Computed values

| Formula | Symmetry | System | Functional | Remark | Result | experimental value |
|---|---|---|---|---|---|---|
| Be2SiC2 | P-4m2 | interstitial H | r2SCAN, against HSE06's band edges | - | formation energy of interstitial H⁺ at the valence-band top 0.63 eV | - |
| (1 1 0)-oriented Cu2NiSn surface | F-43m | - | DFT-r2SCAN | on (110), next to Ni | barrier to splitting adsorbed H2 in r2SCAN 0.03 eV; transition-state energy for splitting H2 in r2SCAN -0.17 eV | - |
| Li2ZnGeSe4 | I-4 | - | r2SCAN+rVV10 | - | shear modulus 18 GPa; Young's modulus 46 GPa | - |
| BaPdSr | Pnma | - | DFT-r2SCAN | - | magnetic moment 0.00 μB per atom | - |
| (1 1 2)-oriented OsPdRe3Ti5 surface | P4/mmm | - | DFT-r2SCAN | - | surface energy 3.04 J/m² | - |
| ScSbSi2Se6 | R3 | - | r2SCAN+rVV10 | - | density 4.54 g/cm³; energy above competing phases 25 meV/atom; cohesive energy 4.07 eV/atom | - |
| cubic barium zirconate | - | - | DFT-HSE06 | - | theoretical least direct gap 4.99 eV; density 6.23 g/cm³; energy above competing phases -48 meV/atom | smallest direct gap 4.89 eV (cubic perovskite, UV-visible transmittance), density 6.26 g/cm³ (cubic, theoretical (X-ray) density) |
| zirconium nickel tin half-Heusler | - | temperature: 300, doping: 20 | a constant relaxation time in r2SCAN with spin-orbit coupling | - | Seebeck coefficient with 10²⁰ electrons per cm³ at 300 K from the bands alone -178 μV/K; Seebeck coefficient with 10²⁰ holes per cm³ at 300 K from the bands alone 237 μV/K | - |
| AsCa3LaSe3 | I-43m | - | r2SCAN+rVV10 | - | formation energy -2.18 eV per atom | - |
| (1 1 0)-oriented Ge3O8Pt surface | P-421m | - | DFT-r2SCAN | - | work function 7.35 eV | - |
| Au24Ba11CsTh4Zn8 | P6mm | - | DFT-r2SCAN | - | formation energy -0.68 eV per atom | - |
| PtOsP8F24 | R3m | (0001) surface | r2SCAN+rVV10 | - | surface energy 0.13 J/m² | - |
| MgSrTe2 | I4/mcm | - | r2SCAN+rVV10 | - | bulk modulus 39 GPa | - |
| In4SSe3 | P63mc | - | r2SCAN+rVV10 | - | formation energy -0.66 eV per atom | - |
| hexagonal La2O2S | P-3m1 | (01-11) surface | band alignment in G0W0 (on r2SCAN's bands) | - | ionisation energy by G0W0 at the most stable face 6.22 eV; electron affinity by G0W0 at the most stable face 1.53 eV | - |
| Nd2Ru5B4 | Fmmm | (133) surface | DFT-r2SCAN | - | work function 3.67 eV | - |
| Er2OS2 | P21/c | - | DFT-r2SCAN | - | volume 18.6 Å³ per atom | - |
| Ni9Pt4SiTe25 | P3 | - | DFT-r2SCAN | - | volume 24.1 Å³ per atom | - |
| Sr2CePtO6 | P21/c | - | r2SCAN+U | - | theoretical band gap 1.78 eV | - |
| Ca2KO10Ta3 | P-1 | - | DFT-r2SCAN | - | bulk modulus 86 GPa | - |
| As4Ge3Nb6Ni16 | R-3m | - | DFT-r2SCAN | - | magnetic moment 0.00 μB per atom | - |
| (2 0 1)-oriented Ir8NaO48Sr15Ta8 surface | P1 | - | DFT-r2SCAN | - | surface energy 1.56 J/m² | - |
| CsCuF4 | Cmc21 | - | r2SCAN+rVV10 | - | formation energy -2.16 eV per atom | - |
| Ba6Ge14NiO54Si9 | P3 | - | DFT-HSE06 | - | theoretical band gap with spin-orbit coupling 3.24 eV | - |